Formula	Space group	Case	Method	Remark	Result	lab value
AsB$_4$P$_3$(11-20) surface	P3m1	8.1 Å thick layer	rSCAN	doubtful: it includes the strain energy of another functional's geometry	surface energy 1.58 J/m2	-
AlCu$_5$(10-10) surface	P-62m	7.6 Å thick layer	r2SCAN meta-GGA	-	mean distance to the nearest neighbour 2.472 Å; distance between the film's outermost nuclei 6.214 Å; shortest distance between two atoms 2.451 Å	-
Al$_2$Se$_3$	I4$_1$md	neutral selenium vacancy defect (2-fold site), supercell size: 30 atoms	HSE06 hybrid DFT	-	computed widest gap near the Fermi level 1.553 eV; computed gap between filled and empty levels 1.553 eV	undoped Al2Se3 (α): band gap 3.1 eV
SrNi2Al9	P6/mmm	Pd substituting for Ni, 1 in 12	r2SCAN meta-GGA	-	substitution energy 0.04 eV	-
Al$_5$Rh$_4$Ru	P4/mmm	substitutional palladium on the ruthenium site, on 1 of 4 sublattice sites	HSE06 hybrid DFT	-	substitution energy -0.39 eV	-
S$_2$Te$_2$Y$_3$	C2/m	-	HSE06 hybrid DFT	-	density of states within about 0.2 eV of the Fermi level 0.229 states/eV per atom	-
ClCsHRb(11-20) surface	R3m	4.5 Å thick layer	r2SCAN meta-GGA	-	ionization energy 3.84 eV	-
Fe$_2$Ni$_3$Pt$_5$(101) surface	P4/mmm	10.6 Å thick layer	r2SCAN meta-GGA	-	computed band gap 0.00 eV	-
Pt$_4$SSe$_6$Te	P1	-	optB88-vdW	-	density of states within about 0.4 eV of the Fermi level 0.259 states/eV per atom	-
AlCMoTi(11-20) surface	P6$_3$mc	4.5 Å thick layer	PET-OMAD-S (machine-learned potential)	-	surface energy 2.73 J/m2	-
MoIr2Co	I4/mmm	(100) surface, 5.7 Å film	HSE06 hybrid DFT	-	net moment 0.69 μB/atom	-
AsBi$_6$Ga$_6$In$_2$P	Imm2	-	r2SCAN meta-GGA	-	energy of mixing from InGa3AsBi3 and InGa3PBi3 in the Amm2 structure 0.278 meV/atom	-
ScAlGa2Nb4O16	P1	-	MACE-MPA-0 (machine-learned potential)	-	volume 11.2 Å³/atom	-
SnTeS4	-	neutral Te vacancy in a sheet, 36-atom cell	HLE16	-	electron affinity 7.70 eV	-
ZrNb2N	P4/nmm	-	HSE06 hybrid DFT	-	computed band gap 0.00 eV	-
As$_2$CdCoMgO$_8$	P1	-	PBEsol+DMFT	-	largest lasting moment of a d shell in the paramagnet 2.887 μB; largest instantaneous moment of a d shell 2.910 μB	-
MAX-phase V2GaC	-	(11-20) facet, 7.3-Å-thick slab	r2SCAN meta-GGA	-	surface energy 2.78 J/m2	-
TbHg	Pm-3m	-	PET-OMat-S (machine-learned potential)	-	volume 26.1 Å³/atom	volume 25.12 Å³/atom (diffraction)
MgMn$_2$O$_8$	P-3m1	-	rVV10	doubtful	hole mass (harmonic mean over directions) 2.520 m_e	-
GaO$_4$V	Pnc2	substitutional silicon on the gallium site, 25% Si substitution	DFT-LDA	-	computed widest gap near the Fermi level 1.647 eV; computed gap between filled and empty levels 0.020 eV	-
CsLaTe$_2$(11-20) surface	R-3m	7.0 Å thick layer	SevenNet-0 (machine-learned potential)	-	surface energy 0.41 J/m2	-
HfMgSc$_2$	R-3m	neutral scandium-on-hafnium antisite, 36-atom simulation cell, with respect to the elemental phases	r2SCAN meta-GGA	-	defect formation energy 0.00 eV	-
3R-AlCuO$_2$	-	substitutional gallium on the copper site, on 1 of 7 sublattice sites	HSE06 hybrid DFT	doubtful: it includes the strain energy of another functional's geometry	substitution energy 0.84 eV	-
Ta3Nb4CN6	P3m1	-	DFT (PBEsol)	-	density of states within about 0.4 eV of the Fermi level 0.265 states/eV per atom; shear modulus (Hill average) 223.3 GPa; Young's modulus (Hill average) 549.3 GPa; elastic constant C11 609.5 GPa; elastic constant C12 218.4 GPa; elastic constant C13 144.9 GPa	-
Ir2PdSi2	P4/mbm	(100) surface, 17.5 Å film	r2SCAN meta-GGA	-	density of states within about 0.2 eV of the Fermi level 0.390 states/eV per atom	-
Ga$_6$P$_5$Sb	Cm	-	DFT (PBEsol)	doubtful	mean electron mass 0.25 m_e	-
La$_2$PSr(11-20) surface	R3m	4.1 Å thick layer	r2SCAN+rVV10+SOC	-	density of states within about 0.2 eV of the Fermi level 1.565 states/eV per atom	-
Al$_4$Cu$_2$Ti$_3$(010) surface	C2/m	4.2 Å thick layer	DFT (PBEsol)	-	density of states within about 0.2 eV of the Fermi level 1.010 states/eV per atom	-
θ-Al$_2$O$_3$	-	substitutional erbium on the aluminum site (4-fold site), on 1 of 24 sublattice sites	LC-ωPBE	doubtful	computed widest gap near the Fermi level 11.20 eV	undoped Al2O3 (θ, C2/m): band gap 7.4 eV
ordered CdSe$_{0.25}$Te$_{0.75}$	Amm2	-	DFT (PBEsol)	-	mean electron mass 0.04 m_e	-
KHgC2N2I	Cmcm	Ba substituting for K, 1 in 6	HSE06 hybrid DFT	doubtful	substitution energy -0.37 eV	-
corundum-type O$_3$V$_2$	-	substitutional magnesium on the vanadium site, on 1 of 16 sublattice sites	r2SCAN meta-GGA	-	density of states within about 0.4 eV of the Fermi level 0.433 states/eV per atom; spin polarisation near the Fermi level 99.33 %; net spin moment of the cell 29 μB; largest spin moment on one atom 1.686 μB	-